Calculated properties

| formula | symmetry | case | functional | remark | result | experimental value |
|---|---|---|---|---|---|---|
| CoB | Pnma | - | HSE06 | without LO-TO splitting | top zone-centre optical mode 729 cm^-1 | - |
| RbLi₂CuSe₂ | I4mm | - | r2SCAN | - | effective mass of electrons 0.38 m₀ | - |
| In2AlGaP2Sb2 | Cm | -0.8% biaxial strain in the (010) plane | PBEsol | without LO-TO splitting | top zone-centre optical mode 370 cm^-1 | - |
| NbRhCu₄ | F4̄3m | at 9 GPa | HSE06 | - | mean density of states in a window of roughly ±0.2 eV centred on E_F 0.151 states/eV per atom | - |
| SrO | P6₃mc | on the lattice of BaO | r2SCAN | without LO-TO splitting | top zone-centre optical mode 424 cm^-1 | unstrained SrO (Fm-3m): highest zone-centre phonon = 224.2 cm⁻¹ (TO mode) |
| ScSbO₄ | Cmmm | - | PBEsol | - | direction-averaged hole mass m_h (harmonic mean) 1.628 m₀; Hill-averaged shear modulus G_H 92.76 GPa; polycrystalline Young's modulus (Hill) 238.2 GPa; Poisson's ratio (Voigt–Reuss–Hill average) 0.284; longitudinal sound velocity v_l (polycrystalline) 7.557 km/s | - |
| Mn2CoSn | F-43m | -2% biaxial strain in the (111) plane | MACE-MPA-0 (machine-learned potential) | without LO-TO splitting | top zone-centre optical mode 229 cm^-1 | - |
| VFe₂Ni | R3̄m | on the lattice of MnFe2Ni | PBEsol | - | magnetic moment 0.71 Bohr magnetons per atom | - |
| LaRu₂Ge₂ | I4/mmm | - | mBEEF | doubtful: it includes the strain energy of another functional's geometry | ΔE_f -0.78 eV/atom | - |
| Zr₈AlIn | P4/m | - | HSE06 | without LO-TO splitting | top zone-centre optical mode 298 cm^-1 | - |
| Ti₄WRu₃ | P4/mmm | on the lattice of Ti4WCo3 | HSE06 | - | calculated band-gap energy 0.00 eV | - |
| Ca₂ThS₄ | Cmmm | -1.5% uniaxial strain along [001] | r2SCAN | - | lattice parameter along the a axis 8.069 angstrom; cell length b 11.63 angstrom; c lattice constant 4.078 angstrom; D_calc 3.824 g/cm^3; average nearest-neighbour interatomic distance 2.805 angstrom; shortest Th–neighbor distance in the first coordination shell 2.775 angstrom | - |
| CsNaHgS₂ | I4̄m2 | - | PBEsol0 | - | calculated band-gap energy 2.44 eV | - |
| Ca | Im-3m | - | PET-OMAD-S (machine-learned potential) | - | E − E_fcc 8.00 meV per atom | - |
| TiMo₂NbC₄ | Pmm2 | - | HSE06 | - | volume 10.3 Å^3/atom | - |
| In₂Al₂PAs₃ | R3m | - | HISS | without LO-TO splitting | top zone-centre optical mode 387 cm^-1 | - |
| Cs₂SrMgI₂Br₄ | I4/mmm | on the lattice of Cs2CaMgI2Br4 | HSE06 | - | calculated minimum direct band gap 5.027 eV | - |
| Ta₃Cu₂ | I4/mmm | - | BEEF-vdW | - | mean density of states in a window of roughly ±0.2 eV centred on E_F 0.588 states/eV per atom; Hill-averaged shear modulus G_H 65.52 GPa; polycrystalline Young's modulus (Hill) 174.6 GPa; second-order elastic constant C11 224.5 GPa; second-order elastic constant C12 159.9 GPa; second-order elastic constant C13 132.1 GPa | - |
| zinc-blende CdSe | F4̄3m | -1% biaxial strain in the (110) plane | GLLB-SC | - | calculated minimum direct band gap 1.358 eV | unstrained CdSe (zincblende, F-43m): band gap = 1.7 eV (300 K) |
| MgCd₃F₈ | Immm | - | HSE06+BSE | - | binding energy E_bind of the lowest momentum-direct exciton 1.111 eV; 589 nm refractive index with excitonic contributions included 1.578 | - |
| Ba₄Mg₂PtAuSn₄ | Imm2 | - | PBEsol | - | ΔE_f -0.61 eV/atom | - |
| CuAg | P6/mmm | - | r2SCAN | without LO-TO splitting | top zone-centre optical mode 248 cm^-1 | - |
| Hf₂GaGe₃ | R3̄m | - | WC | - | mean density of states in a window of roughly ±0.2 eV centred on E_F 0.627 states/eV per atom | - |
| Sr₂PbSnO₆ | P2₁/c | at 8 GPa | PBEsol | without LO-TO splitting | top zone-centre optical mode 699 cm^-1 | - |
| Al₄Te₃SeAt₄ | P1 | at 1 GPa | DD-PBE0 | - | calculated minimum direct band gap 2.055 eV | - |
| CuAu-ordered CuGaS₂ | - | - | mBEEF | - | volume 18.6 Å^3/atom | CuGaS2 (I-42d): volume = 18.75 Å³/atom (diffraction) |
| LaAgCdP₂ | P3m1 | on the lattice of LaAgCdAs2 | HSEsol | - | calculated minimum direct band gap 1.243 eV | - |
| Ba₂TcH₇ | Cm | - | PBEsol | without LO-TO splitting | top zone-centre optical mode 1939 cm^-1 | - |
| half-Heusler TaFeSb | F-43m | +1.6% biaxial strain in the (111) plane | r2SCAN | without LO-TO splitting | top zone-centre optical mode 276 cm^-1 | - |
| spinel Ni₂GeO₄ | - | +1% biaxial strain in the (001) plane | rigid-ion Morse (force field) | - | minimum optical phonon frequency ω_min at the Γ point (imaginary modes negative) 147.4 cm^-1 | - |
| Cs₂CaCl₄ | I4/mmm | - | PBEsol | - | ΔE_f -2.27 eV/atom | - |
| HfNb₃Se₆ | R3̄ | - | mTASK | - | calculated minimum direct band gap 1.015 eV | - |